Calculated properties

MACE-MPA-0 (machine-learned potential) predicts that VSnZrSe₆ (space group P3m1) (remark: doubtful: it includes the strain energy of another functional's geometry) has a formation energy of -0.73 eV/atom. PET-MAD-S 1.6 (machine-learned potential) predicts that TiTaCu₆ (space group Pmm2) has a formation energy of 0.00 eV/atom. In experiments on CaHCl (P4/nmm), the formation enthalpy is -504.2 kJ/mol (at 298 K). DFT (PBEsol) predicts that CaHCl (space group P6₃/mmc) has a formation energy of -1.51 eV/atom. DFT (r2SCAN) gives Ge₇C₅ (space group R3) a formation energy of 0.54 eV/atom. DFT (PBE) gives ordered Zr₀.₅Hf₀.₅GeS₄ (space group Immm) a formation energy of -0.70 eV/atom. When HAlO2 (boehmite, Cmcm) is measured, the formation enthalpy is -1000 kJ/mol (298 K). PBE+D3(BJ) gives HAlO2 (space group Pmmn) a formation energy of -2.32 eV/atom. DFT (PBE) gives Ga7AlN2As6 (space group R3m) a formation energy of -0.19 eV/atom. Experimentally, AuCd (phase not stated) has a formation enthalpy of -9.28 kcal/mol, or -0.201 eV/atom (298.15 K). DFT (r2SCAN) predicts that AuCd (space group P6₃/mmc) has a formation energy of -0.19 eV/atom. DFT (LDA) predicts that PbGeCO (space group P3m1) has a formation energy of -0.09 eV/atom. DFT (PBEsol) predicts that ordered Hf₀.₅Zr₀.₅N (space group P4/mmm) has a formation energy of -1.97 eV/atom. PBE+D3(BJ) gives PbSiP₂ (space group P3m1) a formation energy of 0.08 eV/atom. SCAN gives ordered Si₁.₅Ge₀.₅C (space group P3m1) (remark: doubtful: it includes the strain energy of another functional's geometry) a formation energy of 0.14 eV/atom. DFT (PBEsol) gives YSc₂InN₄ (space group I4/mmm) a formation energy of -1.40 eV/atom. DFT (PBEsol) predicts that CoMo₃ (space group R-3m) (remark: not the ground state; doubtful: it includes the strain energy of another functional's geometry) has a formation energy of 0.22 eV/atom. rVV10 gives NbReS₄ (space group P-6m2) a formation energy of -0.79 eV/atom. DFT (PBE) predicts that PbCaFeBiO6 (space group F-43m) (remark: doubtful: it includes the strain energy of another functional's geometry) has a formation energy of -1.37 eV/atom. DFT (PBE) predicts that Sr2TiSnO6 (space group I4/m) (remark: doubtful: it includes the strain energy of another functional's geometry) has a formation energy of -2.70 eV/atom. DFT (PBEsol) predicts that Ag2CdHgAs2S6 (space group P1) has a formation energy of -0.22 eV/atom. PBE+D3(BJ) predicts that Ga₃Al₂N₂As₃ (space group R3m) (remark: doubtful: it includes the strain energy of another functional's geometry) has a formation energy of -0.20 eV/atom. DFT (PBE) gives Mg3CdGe2Si2N8 (space group P1) a formation energy of -0.84 eV/atom. vdW-DF-cx gives ordered ScI₁.₅Br₁.₅ (space group R3) a formation energy of -2.09 eV/atom. In experiments on TaN (hexagonal), the formation enthalpy is -252.5 kJ/mol. optB86b-vdW predicts that δ-TaN (space group Fm-3m) (remark: doubtful: it includes the strain energy of another functional's geometry) has a formation energy of -1.05 eV/atom. PET-MAD-S 1.6 (machine-learned potential) gives Cs₃ClBr₂ (space group P-6m2) a formation energy of -2.15 eV/atom. MACE-MPA-0 (machine-learned potential) gives ordered Sn₀.₂₅Ge₀.₇₅Se₀.₇₅Te₀.₂₅ (space group P4/mmm) a formation energy of -0.19 eV/atom.